[DFT (LDA)] BiSbTe3 (R3m) (remark: doubtful: the gap is so narrow that the bands may be crossed or inverted): calculated bandgap energy = 0.04 eV
[HSE06@PBE] antifluorite disodium selenide: calculated bandgap energy = 2.85 eV
[PBE+D3(BJ)] ε-gallium(II) selenide, 2D form, 1L nanosheet: calculated bandgap energy = 2.03 eV [experiment: GaSe (two tetralayers, P-6m2): band gap 3.0 eV (few layers, film, 2 layers, 77 K, STS)]
[DFT-PBEsol] orthorhombic ordered Ta0.6Nb0.4C (Immm): calculated bandgap energy = 0.00 eV
[HSE06@PBE] rhombohedral bismuth trioxide (Bi2O3) (R-3c): calculated bandgap energy = 3.17 eV [experiment: Bi2O3 (α, monoclinic, P21/c): band gap 2.8 eV]
[DFT (LDA)] tetragonal NaAlSi (P4/nmm), (100) surface plane, 8.1-Å-thick slab (remark: doubtful: the gap is so narrow that the bands may be crossed or inverted): calculated bandgap energy = 0.03 eV [experiment: bulk NaAlSi (P4/nmm): band gap 0 eV (a metal, no gap)]
[DFT-PBE] cubic LaIn3 (Pm-3m): calculated bandgap energy = 0.00 eV [experiment: band gap 0 eV (a metal, no gap)]
[SCAN] monoclinic HgAl2Te4 (C2): calculated bandgap energy = 1.27 eV
[DFT (LDA)] elemental silicon (Si): calculated bandgap energy = 0.47 eV [experiment: band gap 1.1 eV (crystalline)]
[PBE+D3(BJ)] Cs2CdCl3F (I4mm): calculated bandgap energy = 3.42 eV
[HSE06@PBE] monoclinic Mg2Zn4S3Te3 (Cm): calculated bandgap energy = 1.51 eV
[HSE06@PBE] trigonal SnGe2SeTe2 (P3m1), (11-20) surface plane, 8.5-Å-thick slab: calculated bandgap energy = 1.08 eV
[HSE06@PBE] rhombohedral GaAsP2Se6 (R3), 2D form, 1L nanosheet: calculated bandgap energy = 1.55 eV
[RPBE] tetragonal HfSnSi2O8 (I-4m2): calculated bandgap energy = 2.74 eV
[HSE06@PBE] tetragonal Ga2AlPAs2 (I-4m2), (100) surface plane, 7.9-Å-thick slab: calculated bandgap energy = 1.75 eV
[GLLB-SC] zinc telluride (ZnTe), (110)-oriented film, ca. 9 Å thick, outermost tellurium exchanged for selenium: calculated bandgap energy = 2.26 eV